In experiments on Si0.2Ge0.8 (hexagonal (lonsdaleite, 2H) random alloy, P63/mmc), the band gap is 0.57 eV (nanostructure, 4 K, photoluminescence). At the SCAN level, Ge4Si (Imma) (+3% biaxial strain in the (001) plane, other dimensions held) (remark: doubtful: the gap is so narrow that the bands may be crossed or inverted) shows a calculated minimum direct band gap of 0.140 eV.
According to HSE06@PBE, monoclinic potassium hexafluorohafnate (K2HfF6) (C2/c, No. 15) (+2% biaxial strain in the (001) plane, other dimensions held) has a calculated minimum direct band gap of 9.196 eV.